First-principles data

PET-OMat-S (machine-learned potential) predicts that RhRu3N (Pm-3m, No. 221) has a G_VRH of 145.8 GPa, an E_Hill of 371.6 GPa, an elastic stiffness coefficient c11 of 509.0 GPa, an elastic stiffness coefficient c12 of 158.2 GPa, an elastic stiffness coefficient c44 of 128.8 GPa and a VRH Poisson's ratio of 0.275.

PET-OMAD-S (machine-learned potential) gives ordered Ge0.1Si0.9 (I-4m2, No. 119) a G_VRH of 49.43 GPa, an E_Hill of 124.4 GPa, an elastic stiffness coefficient c11 of 158.6 GPa, an elastic stiffness coefficient c12 of 36.68 GPa, an elastic stiffness coefficient c13 of 61.76 GPa and an elastic stiffness coefficient c33 of 133.3 GPa.

In experiments on unstrained BaSnO3 (cubic, Pm-3m), the shear modulus is 99.9 GPa (ceramic) and the Young's modulus is 244 GPa (ceramic). PBEsol predicts that BaSnO3 (Pm-3m) (on the lattice of BaFeO3) has a G_VRH of 153.3 GPa, an E_Hill of 397.8 GPa, an elastic stiffness coefficient c11 of 595.5 GPa, an elastic stiffness coefficient c12 of 193.7 GPa and an elastic stiffness coefficient c44 of 127.8 GPa.

PET-OMat-S (machine-learned potential) predicts that SnSi6C7 (I-4m2, No. 119) has a G_VRH of 159.4 GPa, an E_Hill of 374.4 GPa, an elastic stiffness coefficient c11 of 439.4 GPa, an elastic stiffness coefficient c12 of 21.16 GPa, an elastic stiffness coefficient c13 of 115.1 GPa and an elastic stiffness coefficient c33 of 343.6 GPa.

PBE gives RuSe2 (Pnnm, No. 58) a G_VRH of 81.31 GPa, an E_Hill of 201.2 GPa, a VRH Poisson's ratio of 0.237, a longitudinal wave velocity of the polycrystalline aggregate of 5.591 km s⁻¹ and a polycrystalline shear wave velocity of 3.282 km s⁻¹.

PBE gives InGaAsBi (Pmm2, No. 25) a G_VRH of 19.08 GPa and an E_Hill of 49.51 GPa.

CHGNet 0.3.0 (machine-learned potential) gives In3Gd (Pm-3m, No. 221) a G_VRH of 6.83 GPa, an E_Hill of 19.70 GPa, an elastic stiffness coefficient c11 of 63.42 GPa, an elastic stiffness coefficient c12 of 54.35 GPa, an elastic stiffness coefficient c44 of 8.98 GPa and a VRH Poisson's ratio of 0.443.

In the lab, BaZrO3 (Pm-3m) at ambient pressure shows a shear modulus of 103 GPa and a Young's modulus of 243 GPa. PBEsol gives cubic BaZrO3 (Pm-3m) (at 5 GPa) a G_VRH of 107.2 GPa, an E_Hill of 269.4 GPa, an elastic stiffness coefficient c11 of 365.6 GPa, an elastic stiffness coefficient c12 of 94.34 GPa and an elastic stiffness coefficient c44 of 91.51 GPa.

PET-OMat-S (machine-learned potential) gives TaCr3CN3 (P3m1, No. 156) a G_VRH of 182.9 GPa, an E_Hill of 449.7 GPa, an elastic stiffness coefficient c11 of 450.9 GPa, an elastic stiffness coefficient c12 of 99.96 GPa, an elastic stiffness coefficient c13 of 198.1 GPa and an elastic stiffness coefficient c33 of 703.1 GPa.

Measurements on NbO2 (tetragonal, I41/a) find a shear modulus of 97.7 GPa (298 K, Hill average from single-crystal constants, ultrasonic pulse). MACE-MPA-0 (machine-learned potential) predicts that rutile NbO2 has a G_VRH of 72.56 GPa, an E_Hill of 197.0 GPa, an elastic stiffness coefficient c11 of 298.5 GPa, an elastic stiffness coefficient c12 of 209.3 GPa, an elastic stiffness coefficient c13 of 190.9 GPa and an elastic stiffness coefficient c33 of 292.6 GPa.

SevenNet-0+D3(BJ) (machine-learned potential) gives ordered In2S1.5Se1.5 (P2/m, No. 10) a G_VRH of 11.42 GPa, an E_Hill of 31.21 GPa and a VRH Poisson's ratio of 0.367.

PET-OMat-S (machine-learned potential) predicts that NbRuO4 (Cmmm, No. 65) has a G_VRH of 78.13 GPa, an E_Hill of 209.1 GPa, a VRH Poisson's ratio of 0.338, a longitudinal wave velocity of the polycrystalline aggregate of 7.187 km s⁻¹, a polycrystalline shear wave velocity of 3.555 km s⁻¹ and a Debye temperature from elastic constants of 525.6 K.

SevenNet-l3i5 (machine-learned potential) gives K2TaNbSe6 (P4/mmm) a G_VRH of 17.63 GPa, an E_Hill of 48.15 GPa, an elastic stiffness coefficient c11 of 108.8 GPa, an elastic stiffness coefficient c12 of 35.67 GPa, an elastic stiffness coefficient c13 of 35.09 GPa and an elastic stiffness coefficient c33 of 106.4 GPa.

PBE+D3(BJ) gives ε-InSe (P-6m2) a G_VRH of 15.22 GPa, an E_Hill of 38.64 GPa and an energy per atom referenced to the C2/m structure of 0.52 meV per atom.

SevenNet-l3i5 (machine-learned potential) gives L12 Fe3Pd (Pm-3m) a G_VRH of 24.81 GPa, an E_Hill of 70.34 GPa, an elastic stiffness coefficient c11 of 151.0 GPa, an elastic stiffness coefficient c12 of 138.6 GPa, an elastic stiffness coefficient c44 of 56.34 GPa and a VRH Poisson's ratio of 0.418.

SevenNet-l3i5 (machine-learned potential) gives VCrN2 (P4/mmm) a G_VRH of 51.23 GPa, an E_Hill of 144.9 GPa, an elastic stiffness coefficient c11 of 338.9 GPa, an elastic stiffness coefficient c12 of 301.9 GPa, an elastic stiffness coefficient c13 of 187.9 GPa and an elastic stiffness coefficient c33 of 498.6 GPa.

PET-MAD-S 1.6+D3(BJ) (machine-learned potential) predicts that In2GaAl2P5 (R3m) has a G_VRH of 39.44 GPa, an E_Hill of 100.7 GPa, an elastic stiffness coefficient c11 of 134.0 GPa, an elastic stiffness coefficient c12 of 48.28 GPa, an elastic stiffness coefficient c13 of 40.34 GPa and an elastic stiffness coefficient c33 of 151.1 GPa.

PBE gives ordered Ga0.25In0.75N (P-43m, No. 215) a G_VRH of 60.71 GPa, an E_Hill of 157.9 GPa, an elastic stiffness coefficient c11 of 178.2 GPa, an elastic stiffness coefficient c12 of 108.6 GPa and an elastic stiffness coefficient c44 of 88.15 GPa.

PET-OMat-S (machine-learned potential) predicts that zinc-blende InN (under an applied pressure of 3 GPa) has a G_VRH of 54.56 GPa, an E_Hill of 144.0 GPa and an enthalpy difference with respect to wurtzite of 5.28 meV per atom.

PBEsol gives Sn4SSe3 (Pmmm) (on the lattice of Cd4SSe3) a G_VRH of 28.26 GPa and an E_Hill of 78.15 GPa.

Experimentally, ZnTe (F-43m) has a shear modulus of 23.5 GPa, a Young's modulus of 61.3 GPa (bulk sample, nanoindentation), a Poisson's ratio of 0.3, a longitudinal speed of sound of 3.8 km/s (298 K) and a Debye temperature of 220 K (from elastic constants, from measured elastic constants). MACE-MPA-0+D3(BJ) (machine-learned potential) predicts that ZnTe (P6222, No. 180) has a G_VRH of 26.80 GPa, an E_Hill of 69.79 GPa, a VRH Poisson's ratio of 0.302, a longitudinal wave velocity of the polycrystalline aggregate of 3.872 km s⁻¹, a polycrystalline shear wave velocity of 2.061 km s⁻¹ and a Debye temperature from elastic constants of 233.2 K.

MACE-MPA-0 (machine-learned potential) gives TiCaO2S (P3m1, No. 156) a G_VRH of 38.66 GPa, an E_Hill of 103.7 GPa, an elastic stiffness coefficient c11 of 137.4 GPa, an elastic stiffness coefficient c12 of 100.5 GPa, an elastic stiffness coefficient c13 of 77.58 GPa and an elastic stiffness coefficient c33 of 196.5 GPa.

MACE-MPA-0 (machine-learned potential) predicts that InTh2H4 (I4/mcm, No. 140) (lattice parameters set to Th2AlH4 values) has a G_VRH of 61.46 GPa, an E_Hill of 157.7 GPa, an elastic stiffness coefficient c11 of 190.0 GPa, an elastic stiffness coefficient c12 of 80.79 GPa, an elastic stiffness coefficient c13 of 82.81 GPa and an elastic stiffness coefficient c33 of 221.9 GPa.

SevenNet-l3i5 (machine-learned potential) predicts that Zn2NiO3 (Cm, No. 8) (remark: not the ground state) has a G_VRH of 14.57 GPa, an E_Hill of 41.80 GPa, a highest zone-center phonon frequency of the computed cell of 454.3 cm-1, a VRH Poisson's ratio of 0.435, a longitudinal wave velocity of the polycrystalline aggregate of 4.891 km s⁻¹ and a polycrystalline shear wave velocity of 1.659 km s⁻¹.